Simulation summary

| formula | symmetry | system | experiment | method | remark | result |
|---|---|---|---|---|---|---|
| NiPd₃Zn₄As₄ | P-43m | - | - | HSEsol | doubtful | E_mix (ref. NiZnAs and PdZnAs, both F-43m) -7.084 meV/atom |
| Be₂Cu | Fd-3m | - | - | LDA | - | enthalpy of formation -0.2 eV atom⁻¹ |
| Na₂TaNbO₆ | Imm2 | - | - | AM05 | doubtful | hole effective mass (harmonic mean over directions) 1.641 m₀ |
| CaMgS₂ | P4/mmm | - | - | LDA | doubtful: it includes the strain energy of another functional's geometry | enthalpy of formation -1.9 eV atom⁻¹ |
| Cs3RbHFBr2 | Pm | - | - | r2SCAN | - | max. Γ phonon freq. (computed cell) 566.5 cm^-1; E_mix (ref. Rb₄HFBr₂ and Cs₄HFBr₂, both P2/m) 6.479 meV/atom |
| BiSBr | P2₁/m | +0.8% biaxial strain in the (100) plane | - | rVV10 | - | frequency of the lowest Γ-point optical mode (negative values denote imaginary frequencies) 37.80 cm^-1 |
| Y2Sc3N5 | C2/m | - | - | PBEsol | - | average volume per atom 12 Å^3/atom |
| GePTe₃ | R-3 | +1.5% biaxial strain in the (0001) plane | - | rVV10 | - | calculated energy gap 0.0 eV |
| Y2Se2Te | P-3m1 | - | - | HSE06 | - | enthalpy of formation -1.9 eV atom⁻¹ |
| Ga₄SiGe₃O₁₄ | R-3m | - | - | r2SCAN | - | hole effective mass (harmonic mean over directions) 1.287 m₀ |
| V₃Zn₆Al₂Ga | C2/m | -0.75% biaxial strain in the (001) plane | - | r2SCAN | - | unit-cell parameter a 9.321 angstrom; lattice parameter b 5.285 angstrom; c-axis lattice parameter 6.612 angstrom; theoretical density 6.822 g/cm^3; mean nearest-neighbor separation 2.638 angstrom; minimum first-shell coordination distance d_min of Al 2.642 angstrom |
| Ir2GaAl | P4/mmm | - | - | BEEF-vdW | - | bulk modulus 216 GPa |
| Zn₄STe₃ | Amm2 | - | - | AK13 | - | calculated smallest direct gap 1.671 eV |
| SrPdGa₃ | I4mm | - | - | PBEsol | - | enthalpy of formation -0.6 eV atom⁻¹ |
| IrGe | P213 | - | IrGe (Pnma): volume = 15.37 Å³/atom (diffraction) | optB88-vdW | - | average volume per atom 15 Å^3/atom |
| Ta₂SiC | Immm | - | - | PBEsol | - | enthalpy of formation -0.2 eV atom⁻¹ |